Computed values

formula; symmetry; experiment; functional; result
MgTi3O4; R-3; -; r2SCAN+U; "maximum atomic magnetic moment μ_max 0.80 μ_B; volume magnetization μ_0M 0.00 T; FM stabilisation energy against the most favourable competing order -98 meV per magnetic atom"
MnSnS₂; Pnma, #62; -; r2SCAN+rVV10; "maximum atomic magnetic moment μ_max 4.08 μ_B; volume magnetization μ_0M 0.00 T; FM stabilisation energy against the most favourable competing order -124 meV per magnetic atom"
TlCoF₅; C2/c, #15; -; r2SCAN+U; "maximum atomic magnetic moment μ_max 2.62 μ_B; volume magnetization μ_0M 0.00 T; FM stabilisation energy against the most favourable competing order -8 meV per magnetic atom"
β-Fe2O(PO4); I41/amd; Fe2O(PO4) (Pnma): ordered moment = 4.22 μB (for Fe, the larger of two iron sites, at 12.1 K); r2SCAN+U; "maximum atomic magnetic moment μ_max 3.79 μ_B; volume magnetization μ_0M 0.00 T; FM stabilisation energy against the most favourable competing order -58 meV per magnetic atom"
NiTeO₄; Pnc2, #30; -; r2SCAN+U; "maximum atomic magnetic moment μ_max 1.70 μ_B; volume magnetization μ_0M 0.00 T; FM stabilisation energy against the most favourable competing order -13 meV per magnetic atom"
La₃MoS₆; P2₁/m, #11; -; r2SCAN+rVV10; "maximum atomic magnetic moment μ_max 1.32 μ_B; volume magnetization μ_0M 0.00 T; FM stabilisation energy against the most favourable competing order -150 meV per magnetic atom"
LaMnCo₈Si₄; I4/mcm, #140; -; r²SCAN; "maximum atomic magnetic moment μ_max 2.84 μ_B; volume magnetization μ_0M 0.79 T; magnitude of the spin polarization at the Fermi level 93 %; FM stabilisation energy against the most favourable competing order 14 meV per magnetic atom"
CrGeO₃(OH); P2₁, #4; -; r²SCAN; "maximum atomic magnetic moment μ_max 2.36 μ_B; volume magnetization μ_0M 0.00 T; FM stabilisation energy against the most favourable competing order -5.4 meV per magnetic atom"
TiW₂O₆; Fdd2, #43; -; r2SCAN+U; "maximum atomic magnetic moment μ_max 0.93 μ_B; volume magnetization μ_0M 0.41 T; FM stabilisation energy against the most favourable competing order 3 meV per magnetic atom"
Nb2SeS2; Cmcm; -; r2SCAN+rVV10; "maximum atomic magnetic moment μ_max 0.88 μ_B; volume magnetization μ_0M 0.00 T; magnitude of the spin polarization at the Fermi level 0.00 %; FM stabilisation energy against the most favourable competing order -75 meV per magnetic atom"
TlFeO2; P-62c; -; r²SCAN; "maximum atomic magnetic moment μ_max 3.52 μ_B; volume magnetization μ_0M 0.00 T; FM stabilisation energy against the most favourable competing order -414 meV per magnetic atom"
Ag₂CuO(SeO₃); P1̄, #2; -; r2SCAN+rVV10; "maximum atomic magnetic moment μ_max 0.53 μ_B; volume magnetization μ_0M 0.00 T; magnitude of the spin polarization at the Fermi level 0.00 %; FM stabilisation energy against the most favourable competing order -14 meV per magnetic atom"